rSCAN gives the lithium molybdenum iodide Li<sub>3</sub>MoI<sub>6</sub> in Fm-3m, cubic (under 15 GPa) an electronic density of states near the Fermi level (within about 0.2 eV) of 0.535 states/eV per atom. WC predicts that Ti2Ni in Fd-3m (at 4.5 GPa) (remark: doubtful: the average over energy may be far from the value at the Fermi level itself, and can even change the other way) has an electronic density of states near the Fermi level (within about 0.4 eV) of 1.440 states/eV per atom. r2SCAN gives rock-salt ScN in Fm-3m a volume per atom of 11 Å^3/atom. In the lab, it shows a volume of 11.39 Å³/atom (diffraction). PBE predicts that In<sub>4</sub>Al<sub>2</sub>B<sub>2</sub>Sb<sub>3</sub>As<sub>5</sub> in Amm2, orthorhombic has a calculated band gap E<sub>g</sub> of 0.0 eV. PBEsol predicts that wurtzite GaAs has a lowest zone-centre optic mode frequency (negative when imaginary) of 53.11 cm-1. r2SCAN gives PdPtGeSi in Pm a volume per atom of 16 Å^3/atom. PBE predicts that the vanadium nitride VN in P4/nmm, tetragonal (under 8 GPa) has a DOS(E<sub>F</sub>) of 0.769 states/eV per atom and an average electron speed at the Fermi level of 4.501 10⁵ m/s. PBE+D3(BJ) predicts that Janus SnSSe in P3m1, trigonal has a Hill shear modulus of 21.32 GPa, an aggregate Young's modulus Y (VRH) of 53.17 GPa, a stiffness matrix element C11 of 113.3 GPa, a stiffness matrix element C12 of 30.82 GPa and a stiffness matrix element C13 of 15.47 GPa. r2SCAN gives LiBaScTeO<sub>6</sub> in F-43m, cubic a lowest zone-centre optic mode frequency (negative when imaginary) of -312.0 cm-1. PBEsol gives NaI in Fm-3m (+1.6% biaxial strain in the (110) plane) (remark: without LO-TO splitting) a highest phonon wavenumber at q = 0 (without LO–TO splitting) of 119 cm-1. Experiment gives NaI (Fm-3m) a highest zone-centre phonon of 115 cm⁻¹ (film, far-infrared transmission). PBEsol gives the zinc palladium oxide ZnPdO<sub>2</sub> in Pmna, orthorhombic (remark: doubtful: it includes the strain energy of another functional's geometry) a formation enthalpy of -0.9 eV atom⁻¹. r2SCAN+D3(BJ) predicts that the magnesium cadmium tin oxide MgCd<sub>2</sub>SnO<sub>4</sub> in Amm2, orthorhombic (ε_[010] = +1%, uniaxial) has a hole effective mass (harmonic mean over directions) of 0.721 m₀, an energy difference ΔE with respect to the unstrained lattice of 0.239 meV atom⁻¹ and a uniaxial normal stress (compression negative) of 0.642 GPa.